Calculated properties

In1 Te2 Y1 (P4/mmm) / HSE06 hybrid DFT (remark: doubtful: it includes the strain energy of another functional's geometry) / formation energy -0.9 eV per atom
Nb5 Te4 (I4/m) / r2SCAN meta-GGA / volume 22 Å³ per atom [experiment: volume 21.63 Å³/atom (diffraction)]
Al1 Ga1 In1 Sb3 (Cm), uniaxial ε_[001] = +3%, ε_⊥ = 0 / r2SCAN meta-GGA (remark: without LO-TO splitting) / highest zone-center phonon frequency 300 cm⁻¹
Ga7 Pt2 Sc1 (I4/mmm) / r2SCAN meta-GGA / volume 17 Å³ per atom
Hf4 N4 Nb1 (I4/m), under 20 GPa / r2SCAN meta-GGA / density of states within about 0.2 eV of the Fermi level 0.282 states/eV per atom
N1 Pd1 S1 Sc1 (P4/mmm) / PET-OMat-S (machine-learned potential) / bulk modulus 145 GPa
C5 Si2 Ti2 V1 (P3m1), under biaxial strain of +1.5% in the (11-20) plane / AM05 / computed band gap 0.0 eV
I6 Na2 Rb1 Tl3 (C2/m) / MS2 / mean electron effective mass 0.45 electron masses
Fe3 Ni1 Si4 (R3), under 5 GPa / PBEsol+DMFT / largest lasting moment of a d shell in the paramagnet 0.392 μB / largest instantaneous moment of a d shell 1.630 μB / mass enhancement of the quasiparticles 1.499
In1 La1 O6 Pt1 (P312) / rev-vdW-DF2 / computed band gap 0.0 eV
Co3 Cr1 Sc2 (R-3m) / WC / density of states within about 0.2 eV of the Fermi level 0.811 states/eV per atom
Ge2 Mg1 Pt4 Sc1 (Amm2) / r2SCAN meta-GGA / volume 16 Å³ per atom
Co3Pt5 (P4/mmm) / EAM (force field) (remark: without LO-TO splitting) / highest zone-center phonon frequency 240 cm⁻¹
ordered Hg0.5Zn0.5S0.75Se0.25 (R3m), fixed Cd2Zn2S3Se cell / HSE06 hybrid DFT / mean distance to the nearest neighbour 2.445 Å / mean distance from the Hg site to its 4 nearest neighbours 2.532 Å
AgSn (P63/mmc) / r2SCAN meta-GGA / volume 23 Å³ per atom
Pb5 S5 Se1 Sn1 (Pm), +2% axial strain in the [100] direction / MS-PBEl / computed band gap 0.3 eV
Cu2ZnSiS2Se2 (Fmm2) / MACE-MPA-0 (machine-learned potential) / bulk modulus 68 GPa
Ag2 Bi2 O4 Se2 Zr1 (I4/mmm) / PET-OMAD-S (machine-learned potential) / volume 16 Å³ per atom
Mn1 Nb1 O6 Sr2 (I4/m) / r2SCAN meta-GGA / formation energy -3.0 eV per atom
Co6Al5Ga3 (Pm) / SevenNet-l3i5 (machine-learned potential) / formation energy -0.5 eV per atom
C6H11NO5 (P1), +0.5% uniaxial strain along [010] / r2SCAN+D3(BJ) / volume 8 Å³ per atom [experiment: unstrained C6H11NO5 (P1): volume 8.15 Å³/atom (150 K, diffraction)]
Au6 Ba2 Mg1 Tl5 (Pm) / PET-MAD-S 1.6 (machine-learned potential) / formation energy -0.4 eV per atom
Al3 Co4 Ti2 (P-3m1) / DFT-LDA (remark: doubtful) / volume 12 Å³ per atom
Bi2 N2 O2 Si1 (P-3m1) / DFT (PBEsol) / mean electron effective mass 0.58 electron masses
Ba1 C5 La1 Ti2 (P4/mmm) / vdW-DF3-opt2 / density of states within about 0.2 eV of the Fermi level 0.447 states/eV per atom
IrNiSi (P4/nmm) / DFT-LDA / density of states within about 0.2 eV of the Fermi level 0.758 states/eV per atom
Hg1 S2 Se1 Zn2 (P3m1) / Stillinger-Weber (force field) / bulk modulus 77 GPa
Ag2 Hf1 Mg1 Se4 (I-4) / r2SCAN+D3(BJ) / volume 27 Å³ per atom
Hf2V2C3N (R-3m) / r2SCAN meta-GGA / elastic constant C33 497.8 GPa / elastic constant C44 205.3 GPa / Poisson's ratio (Hill average) 0.219 / longitudinal speed of sound in a polycrystal 7.221 km/s / transverse speed of sound in a polycrystal 4.332 km/s / elastic Debye temperature 651.1 K
Ag2 Ga2 La1 (I4/mmm) / PET-OMat-S (machine-learned potential) / lowest optical phonon at the zone centre (negative if imaginary) 50.41 cm⁻¹
B20 CoGe (P213), -3.6% biaxial strain in the (001) plane / PET-OMat-S (machine-learned potential) / energy relative to the unstrained cell 25.00 meV/atom / mean in-plane stress, positive in tension -9.323 GPa
beta-trilithium phosphate, -2% axial strain in the [100] direction / DFT (PBEsol) / energy relative to the unstrained cell 1.424 meV/atom / uniaxial stress, positive in tension -2.084 GPa